DFT results

Task: estimate the rVV10 result for Ge$_2$Al$_2$O$_5$ [P-3m1] (cell parameters taken from Ge$_2$Ga$_2$O$_5$).
Answer: calculated band gap 0.67 eV

Task: estimate the LDA result for Sc3GaAlN5 [R3m] (on the lattice of Sc3InAlN5).
Answer: calculated band gap 0.71 eV

Q: What does HSE06@PBE give for HfO2 [P42/nmc]?
A: The calculated band gap is 6.54 eV.
In experiments on HfO2 (phase not stated), the band gap is 5.8 eV (approximate value).

Task: estimate the GW (G₀W₀@PBE) result for Mg$_2$TiSiO$_6$ [R3].
Answer: calculated band gap 5.70 eV

Q: What does HSE06@PBE give for Hf$_2$ZrS$_5$Se [P3m1] ((0001) plane strained biaxially by -0.75%)?
A: The calculated band gap is 1.28 eV.

Task: estimate the r²SCAN result for MoSnO$_4$ [Cmmm] (+3.6% shear, axes [010] and [100]) (remark: doubtful: so small a gap may close between the k-points).
Answer: calculated band gap 0.04 eV

Task: estimate the PBE0@PBE result for ordered SnS$_{1.5}$Se$_{0.5}$ [P3m1] ((11-20) plane strained biaxially by +3%).
Answer: calculated band gap 1.86 eV

Q: What does SCAN give for LiTiAg$_2$ [Fm-3m]?
A: The calculated band gap is 0.00 eV.

Task: estimate the vdW-DF-cx result for manganese diselenide [Pa-3].
Answer: calculated band gap 0.00 eV

Q: What does HSE06@PBE give for ordered Mg$_{0.5}$Cd$_{0.5}$Te [R3m] ((0001) plane strained biaxially by -3%)?
A: The calculated band gap is 2.11 eV.

Task: estimate the GGA-PBE result for AuBi$_2$ [Fm-3m].
Answer: calculated band gap 0.00 eV

Task: estimate the WC result for ordered Zr$_{0.5}$Ti$_{0.5}$O$_2$ [P-4m2].
Answer: calculated band gap 2.36 eV
In experiments on Zr0.5Ti0.5O2 (alloy, Pbcn), the band gap is 3.65 eV (diffuse reflectance at room temperature).

Task: estimate the LAK result for RuNiCuAl [P4mm].
Answer: calculated band gap 0.00 eV

Task: estimate the r2SCAN+rVV10 result for YSc$_4$InN$_6$ [Cm].
Answer: calculated band gap 0.95 eV

Q: What does HSE06@PBE give for YGaAlN3 [P21] (+2.4% uniaxial strain along [010], other dimensions held)?
A: The calculated band gap is 3.94 eV.

Task: estimate the HSE06@PBE result for In$_2$AlGaSSe$_3$ [P3m1] (+1.6% uniaxial deformation along [1-100], cell otherwise fixed).
Answer: calculated band gap 1.18 eV

Task: estimate the rev-vdW-DF2 result for romarchite (tin monoxide) (initialized in the P4/nmm phase).
Answer: calculated band gap 0.22 eV
Experimentally, SnO (P4/nmm) has a band gap of 0.7 eV.

Q: What does HSEsol give for a freestanding sheet of Hf$_2$ZrTiS$_8$?
A: The calculated band gap is 1.47 eV.

Q: What does LDA (VWN) give for Mn$_2$FeCo [P4/mmm] (+2% uniaxial deformation along [001], cell otherwise fixed)?
A: The calculated band gap is 0.00 eV.

Q: What does LDA give for Mg$_2$CdZnO$_4$ [P4/mmm] ((001) plane strained biaxially by +1.5%) (remark: doubtful: so small a gap may close between the k-points)?
A: The calculated band gap is 0.08 eV.

Task: estimate the HSE06@PBE result for CaGa$_2$HfO$_6$ [R-3] (P = 3 GPa).
Answer: calculated band gap 5.61 eV

Task: estimate the LDA result for YAlN$_2$ [P3m1].
Answer: calculated band gap 1.78 eV

Task: estimate the r2SCAN+rVV10 result for monoclinic Mo2SSeTe2 [#8].
Answer: calculated band gap 0.60 eV

Task: estimate the LDA+U result for ordered Ge$_{0.25}$Si$_{0.75}$O$_2$ [C2].
Answer: calculated band gap 4.67 eV

Q: What does LDA give for 1T-hafnium disulfide [P-3m1] ((0001) plane strained biaxially by -3.6%)?
A: The calculated band gap is 0.15 eV.
In experiments on HfS2 (P-3m1), the band gap is 1.96 eV (n-type).

Q: What does HSE06@PBE give for Ca$_4$PSbO [I4mm]?
A: The calculated band gap is 1.99 eV.

Task: estimate the LAK result for Sr$_4$Bi$_3$ [I-43d].
Answer: calculated band gap 0.00 eV

Q: What does AM05 give for ordered Pd$_2$Ge$_{0.5}$Si$_{0.5}$ [Pmmn]?
A: The calculated band gap is 0.00 eV.

Task: estimate the HSEsol result for gadolinium scandate [P3m1].
Answer: calculated band gap 5.45 eV

Q: What does GW (G₀W₀@PBEsol) give for lithium aluminate [P3m1]?
A: The calculated band gap is 4.34 eV.

Task: estimate the HSE06@PBE result for SnGe$_2$N$_4$ [Imma].
Answer: calculated band gap 1.53 eV

Task: estimate the HSE result for cuprous aluminum tetrachloride [P-42c].
Answer: calculated band gap 4.50 eV
In experiments on it, the optical gap is 4.39 eV (powder, diffuse reflectance).